First-principles data

In the lab, Cu3Pt (Pm-3m) shows a formation enthalpy of -43.2 kJ/mol. Within DFT-r2SCAN, Cu3Pt (C2/m, monoclinic) is found to have a formation energy of -0.12 eV/atom. Within r²SCAN+rVV10, PbIBr (Pnma, orthorhombic) is found to have a formation energy of -0.90 eV/atom. TiCu4S4 (I-42m, tetragonal) was studied in r²SCAN+rVV10, where its formation energy equals -0.72 eV/atom. Within DFT-r2SCAN, Bi15Sc16NbO48 (P1) is found to have a formation energy of -2.56 eV/atom. zircon-type VLuO4 (I41/amd, tetragonal) was studied in DFT-r2SCAN, where its formation energy equals -3.25 eV/atom. Within r²SCAN+rVV10, InSbSe (P-3m1) is found to have a formation energy of -0.41 eV/atom. Within DFT-r2SCAN, La2H3P3O9 (Pnma, orthorhombic) is found to have a formation energy of -2.48 eV/atom. In the lab, Mn2Hf (P63/mmc) shows a formation enthalpy of -60.9 kJ/mol (powder, high-temperature direct synthesis calorimetry). Mn2Hf (P63/mmc, hexagonal) was studied in DFT-r2SCAN, where its formation energy equals -0.19 eV/atom. ZnAg2SiSe4 (I-4, tetragonal) was studied in r²SCAN+rVV10, where its formation energy equals -0.45 eV/atom. Zn3(AsO4)2 (P21/c) was studied in DFT-r2SCAN, where its formation energy equals -1.52 eV/atom. Within DFT-r2SCAN, Pt2Ca3Si2 (Pbcm, orthorhombic) is found to have a formation energy of -0.99 eV/atom. Within DFT-HSE06, Ba2NdV3O11 (P21/c) is found to have a formation energy of -2.97 eV/atom. Within DFT-r2SCAN, CuCa2Ge (Amm2, orthorhombic) is found to have a formation energy of -0.43 eV/atom. Within DFT-r2SCAN, CrZrGe2 (Pbam, orthorhombic) is found to have a formation energy of -0.48 eV/atom. In experiments on AlFe3 (Fm-3m), the formation enthalpy is -78 kJ/mol (assessed experimental data). Within DFT-r2SCAN, D03-ordered AlFe3 is found to have a formation energy of -0.14 eV/atom. Within DFT-r2SCAN, Y4TlInSe2 (P-6m2) is found to have a formation energy of -1.25 eV/atom. Within r²SCANh, Cu4GaAl3S8O32 (C2/m, monoclinic) is found to have a formation energy of -1.66 eV/atom. Within DFT-r2SCAN, Ir5Mg2GeB2 (P4/mbm, tetragonal) is found to have a formation energy of -0.55 eV/atom. monoclinic TaTe2 (C2/m, monoclinic) was studied in r²SCAN+rVV10, where its formation energy equals -0.43 eV/atom. Within DFT-r2SCAN, Ir3HfMg2 (Cmmm, orthorhombic) is found to have a formation energy of -0.74 eV/atom. Mn3PbLi24Cl32 (I4/mmm, tetragonal) was studied in r²SCAN+U, where its formation energy equals -1.94 eV/atom. CoTi2O5 (Cmcm) was studied in r²SCAN+U, where its formation energy equals -2.81 eV/atom. Within DFT-r2SCAN, NdMnIrSi2 (I-4m2) is found to have a formation energy of -0.93 eV/atom. Within r²SCAN+rVV10, NbSe2Br2 (P-1, triclinic) is found to have a formation energy of -0.90 eV/atom.